Computed values

TlAlSb₂ (space group I4̄2d) | HSE06 | electron effective mass: 0.02 m_e
ordered SnS₁.₅Se₀.₅ (space group P3̄m1) | optB88-vdW | theoretical band gap: 1.2 eV
GaLiNiSr (space group R3m) | r2SCAN | density of states within about 0.2 eV of the Fermi level: 0.636 states/eV per atom | mean Fermi velocity: 4.311 10⁵ m/s
HRhS₂ (space group Pmn2₁), under biaxial strain of -1% in the (010) plane | HSE06+D3 | theoretical smallest direct gap: 1.795 eV | energy relative to the unstrained cell: 1.628 meV/atom | mean in-plane stress, positive in tension: -2.050 GPa
InTiHf₂C (space group P4/mmm) | HSE06 | volume: 17 Å³/atom
3R-MoSe₂ | vdW-DF2 | lowest optical phonon at the zone centre (negative if imaginary): 143.7 cm⁻¹
InSbS₄ (space group P2/m), -0.5% axial strain in the [010] direction | r2SCAN0 | theoretical band gap: 2.1 eV
MgLiVO4 (space group Cmcm) | r2SCAN | volume: 11 Å³/atom [measured: volume = 10.80 Å³/atom (293 K, diffraction)]